| Crystal | Symmetry | System | Theory | Remark | Result | lab value |
|---|---|---|---|---|---|---|
| MgCu3O4 (magnesium copper oxide) | P-43m, #215 | at 4 GPa | MS2 | - | density of states within about 0.2 eV of the Fermi level 0.527 states/eV per atom; spin polarisation near the Fermi level -88.66 %; largest spin moment on one atom 0.643 μB | - |
| CuAl3 intermetallic | P4/mmm, #123 | - | PBE | - | density of states within about 0.2 eV of the Fermi level 0.302 states/eV per atom | - |
| TlIn3SbBi3 | Amm2, #38 | -1.5% (001) biaxial strain | LDA | doubtful | density of states within about 0.2 eV of the Fermi level 0.300 states/eV per atom | - |
| Nb3Mo2CN4 | Amm2, #38 | biaxially strained by +1.5% in the (001) plane, cell otherwise fixed | WC | - | density of states within about 0.2 eV of the Fermi level 0.218 states/eV per atom; energy relative to the unstrained cell 12.81 meV/atom; mean in-plane stress, positive in tension 12.48 GPa | - |
| hexagonal MoP | - | at 10 GPa | LDA | - | density of states within about 0.2 eV of the Fermi level 0.347 states/eV per atom; mean Fermi velocity 6.817 10⁵ m/s | - |
| MgGe2SnSe5 | P3m1, #156 | - | rev-vdW-DF2 | doubtful | density of states within about 0.2 eV of the Fermi level 0.215 states/eV per atom | - |
| cubic TaC | - | - | TPSS | - | density of states within about 0.2 eV of the Fermi level 0.309 states/eV per atom; mean Fermi velocity 9.714 10⁵ m/s | - |
| HfTaSi (hafnium tantalum silicide) | Amm2, #38 | - | PBEsol | - | density of states within about 0.2 eV of the Fermi level 0.702 states/eV per atom | - |
| EuGa4 intermetallic | I4/mmm, #139 | +3% (001) biaxial strain | PBE | doubtful | density of states within about 0.2 eV of the Fermi level 0.488 states/eV per atom; spin polarisation near the Fermi level 38.28 % | - |
| Ta3Nb3Sb2 | Pmm2 | - | PBE | doubtful | density of states within about 0.2 eV of the Fermi level 0.421 states/eV per atom | - |
| Pd5InAs (palladium indium arsenide) | P4/mmm, #123 | +2% (001) biaxial strain | AM05 | - | density of states within about 0.2 eV of the Fermi level 0.215 states/eV per atom | - |
| Ca4SnBi | P4mm | on the lattice of Ca4AlBi | WC | - | density of states within about 0.2 eV of the Fermi level 0.767 states/eV per atom | - |
| TiNbAl6 intermetallic | Cmmm, #65 | under uniaxial strain of -1% in the [100] direction | optB88-vdW | - | density of states within about 0.2 eV of the Fermi level 0.323 states/eV per atom; energy relative to the unstrained cell 1.307 meV/atom; uniaxial stress, positive in tension -2.770 GPa | - |
| WMo2N3 (tungsten molybdenum nitride) | P-6m2, #187 | - | PBE | - | density of states within about 0.2 eV of the Fermi level 0.545 states/eV per atom | - |
| Pd | Fm-3m | - | PBEsol | - | density of states within about 0.2 eV of the Fermi level 2.123 states/eV per atom; mean Fermi velocity 2.968 10⁵ m/s; shear modulus (Hill average) 56.80 GPa; Young's modulus (Hill average) 155.9 GPa; elastic constant C11 246.5 GPa; elastic constant C12 183.1 GPa | shear modulus = 48.3 GPa, Young's modulus = 123 GPa (polycrystal, conventional grain size), C11 = 227.1 GPa (cubic, single crystal), C12 = 176 GPa (cubic, single crystal, 298 K, adiabatic) |
| NbSb2 (niobium antimonide) | C2/m, #12 | -3.6% (010) biaxial strain | PBE | - | density of states within about 0.2 eV of the Fermi level 0.205 states/eV per atom; energy relative to the unstrained cell 42.42 meV/atom; mean in-plane stress, positive in tension -8.377 GPa | - |
| TaTi3Si4 (tantalum titanium silicide) | Pmmm, #47 | +1.5% (001) biaxial strain | r²SCAN | - | density of states within about 0.2 eV of the Fermi level 0.563 states/eV per atom; energy relative to the unstrained cell 3.059 meV/atom; mean in-plane stress, positive in tension 2.330 GPa | - |
| L12 TiPd3 | Pm-3m, #221 | - | PBE | doubtful | density of states within about 0.2 eV of the Fermi level 0.356 states/eV per atom | - |
| Ti3Al5 intermetallic | Pmmm, #47 | - | PBE | - | density of states within about 0.2 eV of the Fermi level 0.580 states/eV per atom | - |
| Ta | Im-3m | - | PBE+SOC | - | density of states within about 0.2 eV of the Fermi level 1.407 states/eV per atom; mean Fermi velocity 5.722 10⁵ m/s | - |
| YRu3Si2 (yttrium ruthenium silicide) | P6/mmm, #191 | biaxially strained by +3% in the (10-10) plane, cell otherwise fixed | PBEsol | doubtful | density of states within about 0.2 eV of the Fermi level 0.888 states/eV per atom | - |
| MnCo3 | R-3m | - | revPBE | - | density of states within about 0.2 eV of the Fermi level 1.093 states/eV per atom; mean Fermi velocity 2.953 10⁵ m/s; spin polarisation near the Fermi level -42.54 %; largest spin moment on one atom 2.841 μB | Co0.75Mn0.25 (alloy, Fm-3m): ordered moment = 0.6 μB (for Co, average moment) |
| Sr2HfRuO6 | P4/mmm | +3% biaxial strain in the (110) plane | optB88-vdW | - | density of states within about 0.2 eV of the Fermi level 0.252 states/eV per atom; spin polarisation near the Fermi level -70.90 %; largest spin moment on one atom 1.337 μB | - |
| Pb3SiO | Pm-3m, #221 | in the Ba3SiO lattice | r²SCAN | doubtful | density of states within about 0.2 eV of the Fermi level 0.306 states/eV per atom | - |
| TaSnSe4 (tantalum tin selenide) | P-3m1, #164 | - | PBEsol | - | density of states within about 0.2 eV of the Fermi level 0.343 states/eV per atom | - |
| SnWS3Se | P3m1 | - | vdW-DF | - | density of states within about 0.2 eV of the Fermi level 0.274 states/eV per atom | - |
| ZrTaSiGe | Pmm2, #25 | +1% (010) biaxial strain | PBE | - | density of states within about 0.2 eV of the Fermi level 0.438 states/eV per atom | - |
| SrPd2As2 (strontium palladium arsenide) | I4/mmm, #139 | at 8 GPa | WC | - | density of states within about 0.2 eV of the Fermi level 0.344 states/eV per atom | - |
| Cr3Si-type Nb3Al | - | - | PBEsol | - | density of states within about 0.2 eV of the Fermi level 1.463 states/eV per atom | - |
| InBP2 | R3m, #160 | in the GaBP2 lattice | r²SCAN | - | density of states within about 0.2 eV of the Fermi level 0.056 states/eV per atom | - |
| ordered Zr0.5Ti0.5H | Pmmm, #47 | +1% (010) biaxial strain | PBEsol | - | density of states within about 0.2 eV of the Fermi level 0.574 states/eV per atom; mean Fermi velocity 2.857 10⁵ m/s; energy relative to the unstrained cell 1.591 meV/atom; mean in-plane stress, positive in tension 2.297 GPa | - |
| Co2NiAg intermetallic | I4/mmm, #139 | - | AM05 | - | density of states within about 0.2 eV of the Fermi level 1.331 states/eV per atom; mean Fermi velocity 2.521 10⁵ m/s; spin polarisation near the Fermi level -76.96 %; largest spin moment on one atom 1.664 μB | - |